As measured, B4C (R-3m) has a formation enthalpy of -71 kJ/mol (298 K). At the r2SCANh level, B4C in Cm shows a heat of formation of -0.13 eV atom⁻¹.
Experimentally, V2AlC (P63/mmc) has a = 2.91, c = 13.19 Å (MAX phase). According to BEEF-vdW, vanadium aluminum carbide MAX phase in P63/mmc has a cell parameter a of 2.902 angstrom and a unit-cell parameter c of 13.144 angstrom.
In experiments on Mn2SiO4 (Pnma), the volume is 11.62 Å³/atom (diffraction). At the PBE+U level, tephroite (manganese(II) orthosilicate) shows a V/N of 12.1 A^3/atom.
At the PBE0 level, antimony telluroiodide in C2/m shows a calculated minimum direct energy gap of 2.31 eV.
Experimentally, Cs2Sb (Pnma) has a volume of 46.27 Å³/atom (diffraction). At the r2SCAN level, Cs2Sb in Pnma shows a V/N of 49.5 A^3/atom.
At the rev-vdW-DF2 level, manganese distannide in I4/mcm (remark: in its own antiferromagnetic order) shows a magnetic moment per atom of 0.00 μ_B/atom.
Experiment gives AuTeI (P21/c) a volume of 32.36 Å³/atom (diffraction). At the revPBE level, AuTeI in P21/c (remark: it relaxed far from the starting structure) shows a V/N of 51.2 A^3/atom.
As measured, Li2S (Fm-3m) has a formation enthalpy of -441.4 kJ/mol (298 K). At the PET-OMATPES (a learned potential that was trained on r2SCAN), at its own relaxed structure and not DFT's level, antifluorite lithium sulphide shows a heat of formation of -1.53 eV atom⁻¹.
In the lab, Ba (Im-3m) shows a shear modulus of 4.86 GPa (bcc, 298 K, annealed), a Young's modulus of 12.8 GPa (A2, 298 K), a Poisson's ratio of 0.276 (bcc (A2)), a C11 of 12.6 GPa (single crystal) and a C12 of 8 GPa (single crystal). According to LAK, barium metal in Im-3m has a polycrystalline shear modulus G of 5.39 GPa, an effective isotropic Young modulus Y of 13.6 GPa, a polycrystalline Poisson's ratio ν of 0.258, an elastic stiffness constant C11 of 13.0 GPa, an elastic stiffness constant C12 of 7.6 GPa and an elastic stiffness constant C13 of 7.6 GPa.
At the PBEsol level, Ca3WO6 in P21/c shows a calculated minimum direct energy gap of 3.41 eV.
As measured, TlI (Pm-3m) has a zone-centre TO phonon of 53 cm⁻¹ (CsCl type, infrared absorption). At the r2SCAN+D3 level, CsCl-type thallium(I) iodide in Pm-3m (remark: without LO-TO splitting) shows an ω_max(Γ) of 31 1/cm.
At the r2SCAN level, bismuth tantalate in Pnna shows a heat of formation of -2.43 eV atom⁻¹.